Computed values

At the PET-OMat-S (machine-learned potential) level, HfZrSbAs (space group P6₃mc, hexagonal) shows a relative energy E_rel (reference: P-6m2 ordering) of -0.796 meV per atom. According to r²SCAN, Hf4Co2Cu (space group R-3m) (-2.4% uniaxial strain along [0001]) has a V/N of 17.1 Å3/atom. According to GGA-PBEsol, MnPtCo₃Ni₃ (space group Amm2, orthorhombic) ((010) in-plane biaxial strain of +1%) has a magnetization M of 1.26 Bohr magnetons per atom. At the LAK level, BaLi₂GeSSe₃ (space group P1, triclinic) shows a harmonic mean of the directional hole effective masses of 0.869 m_0. According to r²SCAN, Sr2Ca4SeTe5 (space group C2/m) (+2% uniaxial strain along [010], other dimensions held) has a harmonic mean of the directional hole effective masses of 0.392 m_0, a strain-induced change in total energy of 2.744 meV per atom and a σ (uniaxial, tension positive) of 1.364 GPa. At the PBEsol+DMFT level, Hf₂TaV₃C₄ (space group P-3m1, trigonal) (in the unit cell of Ti₂TaV₃C₄) shows a maximum dynamically screened moment of a d shell in the paramagnetic state of 0.586 μB, an instantaneous d-shell moment (maximum over sites) of 1.851 μB and a quasiparticle mass enhancement of 1.574. At the r²SCAN level, Ta5Cu3 (space group P4/mmm) shows a mass per unit volume of 14.47 g/cm^3, an average distance from each atom to its closest neighbor of 2.764 Å, an a-axis length of 2.775 Å, a cell parameter along the c axis of 16.32 Å and an average first-shell bond length around the Ta site of 2.915 Å. According to GGA-PBEsol, Ni₂AgCu₄ (space group Imm2, orthorhombic) has a N(E) within ~0.2 eV of EF of 0.560 states/eV per atom. According to M11-L, VRuCoSi₃ (space group Pmm2, orthorhombic) has a N(E) within ~0.2 eV of EF of 0.524 states/eV per atom. At the HSE level, La₂Pd₂Sn (space group P4/mbm, tetragonal) (remark: doubtful: it includes the strain energy of another functional's geometry) shows a formation energy of -1.05 eV/atom. According to r2SCAN+rVV10, Hf₄TiTa (space group Amm2, orthorhombic) (remark: doubtful: it includes the strain energy of another functional's geometry) has a formation energy of 0.18 eV/atom. At the GGA-PBEsol level, Ba₂Mn₂O₅ (space group P4/mmm, tetragonal) (remark: not the ground state) shows a V/N of 13.6 Å3/atom. According to r²SCAN, NaGaCl₃Br (space group Cc, monoclinic) has an electron effective mass of 0.64 m_0. According to HSE, SrGaSiH (space group P3m1, trigonal) has a frequency of the lowest Γ-point optical mode (negative values denote imaginary frequencies) of 126.0 1/cm. At the HSE level, In₂SiO (space group I-42d, tetragonal) shows a calculated energy gap of 0.00 eV. Experiment gives C8H9NOS (P-1) at ambient pressure a volume of 10.35 Å³/atom (223 K, diffraction). According to MACE-MPA-0+D3(BJ) (machine-learned potential), C₈H₉NOS (space group P-1, triclinic) (external pressure of 1.5 GPa) has a V/N of 10.0 Å3/atom. At the SevenNet-0+D3(BJ) (machine-learned potential) level, SnSc₂Se₂Te₂ (space group C2, monoclinic) (ordered C2 structure) shows a formation energy of -1.07 eV/atom. At the HSE12 level, LaFe₂Zn₂C (space group P4/mmm, tetragonal) (remark: doubtful) shows a frequency of the lowest Γ-point optical mode (negative values denote imaginary frequencies) of 134.8 1/cm. At the MACE-MPA-0 (machine-learned potential) level, Ni2Se3S (space group Cm) (remark: doubtful: it includes the strain energy of another functional's geometry) shows a ΔE relative to the C2/m ordered structure (42% unlike pairs) of 1.401 meV per atom. According to OFR2, In2Ga2BAs5 (space group Cm) (+2% uniaxial strain along [100]) (remark: doubtful: the gap is so narrow that the bands may be crossed or inverted) has a calculated energy gap of 0.07 eV. According to LAK, Li₂CuSbS₄ (space group Pc, monoclinic) (+2% biaxial strain in (001), no Poisson relaxation) has a calculated direct gap Eg,dir of 1.271 eV. According to optB86b-vdW, TaNi₆Sb (space group P4/mmm, tetragonal) has a calculated energy gap of 0.00 eV. At the MACE-MPA-0 (machine-learned potential) level, VPd₇Ge₂ (space group I4/mmm, tetragonal) shows a Voigt–Reuss–Hill shear modulus of 51.17 GPa, a polycrystalline Young's modulus (Hill) of 136.8 GPa, an elastic modulus C11 of 195.5 GPa, an elastic modulus C12 of 118.6 GPa, an elastic modulus C13 of 114.7 GPa and an elastic modulus C33 of 171.3 GPa. At the MACE-MPA-0 (machine-learned potential) level, TiVSi (space group P4/nmm, tetragonal) (remark: doubtful: the cell is unstable against strain in DFT) shows an elastic modulus C44 of 96.23 GPa and a νH of 0.330.